DFT results

Formula, Space group, Case, Theory, Remark, Result, expt.
CrB-type NbB, Cmcm, -1% uniaxial strain along [100], DFT (r2SCAN), -, volume 11 Å³ per atom, unstrained NbB (Cmcm): volume = 11.39 Å³/atom (diffraction)
orthorhombic ordered Ge₀.₇₅Sn₀.₂₅S₀.₅Se₀.₅, Pmm2, -, TASK, doubtful: the gap is so narrow that the bands may be inverted, mean electron effective mass 0.16 electron masses, -
tetragonal NaGaS₂, I4̄2d, -, PET-OMAD-S (machine-learned potential), -, bulk modulus 35 GPa, -
ordered In₀.₅Ga₀.₅S₀.₅Se₀.₅, -, "sheet, isotropic in-plane strain of -0.75%", DFT-PBEsol, -, mean electron effective mass 0.30 electron masses, -